DFT results

formula	symmetry	method	remark	E<sub>form</sub> [eV per atom]	experiment
mercury(II) selenide	P6<sub>3</sub>/mmc	PET-MAD-S 1.6 (machine-learned potential)	-	-0.2	HgSe (F-43m): formation enthalpy = -46 kJ/mol (298 K, thermochemical tables)
As3 Ga1 In3 P1	Cm	LDA	doubtful: it includes the strain energy of another functional's geometry	-0.2	-
Co2 Mg2 Sn1	P4/mbm	SevenNet-l3i5 (machine-learned potential)	-	0.0	-
S7 Sn1 Y4	P-3m1	LDA	doubtful: it includes the strain energy of another functional's geometry	-1.8	-